Calculated properties

revPBE predicts that spinel ZnGa2O4 (space group Fd-3m) (remark: of the electrons alone, at long wavelengths) has an optical refractive index of 2.08 and a birefringence δ of 0.000. In the lab, it shows a refractive index of 2.074 (spinel, single crystal, at 300 nm, ellipsometry).
DFT-PBEsol gives 2H-molybdenum diselenide (remark: of the electrons alone, at long wavelengths) an optical refractive index of 3.66 and a birefringence δ of 1.29. In experiments on it, the refractive index is 4.93 (2H, at 590 nm, Kramers-Kronig reflectivity) and the size of the birefringence is 1.44 (layered, uniaxial, at 1550 nm, optically negative, spectroscopic ellipsometry).
DFT-PBE gives beta-lead(II) fluoride (remark: of the electrons alone, at long wavelengths) an optical refractive index of 1.81 and a birefringence δ of 0.000. As measured, it has a refractive index of 1.755 (fluorite, single crystal, at 700 nm).
HSEsol predicts that magnesium ferrite (MgFe2O4) (space group Imma, no. 74) (remark: of the electrons alone, at long wavelengths) has an optical refractive index of 2.18 and a birefringence δ of 0.0737. In experiments on MgFe2O4 (magnesioferrite, Fd-3m), the refractive index is 2.38 (approximate, artificial).
PBE0 predicts that corundum (aluminum oxide) (remark: of the electrons alone, at long wavelengths) has an optical refractive index of 1.74 and a birefringence δ of 0.00558. Experiment gives it a refractive index of 1.77 (corundum, 298 K) and a size of the birefringence of 0.008 (corundum, ruby and sapphire varieties).
RPBE gives zincblende zinc sulphide (remark: of the electrons alone, at long wavelengths) an optical refractive index of 2.41 and a birefringence δ of 0.000. As measured, it has a refractive index of 2.36 (β, single crystal, at 600 nm). As measured, ZnS (wurtzite, P63mc) has a size of the birefringence of 0.004 (single crystal, at 1400 nm).
BLYP predicts that chalcostibite copper antimony disulfide (remark: of the electrons alone, at long wavelengths) has an optical refractive index of 3.52 and a birefringence δ of 0.272.
revPBE+D3 gives orthorhombic holmium orthoferrite (remark: of the electrons alone, at long wavelengths) an optical refractive index of 3.36 and a birefringence δ of 0.215. Measurements on it find a size of the birefringence of 0.042 (orthorhombic perovskite, at 633 nm).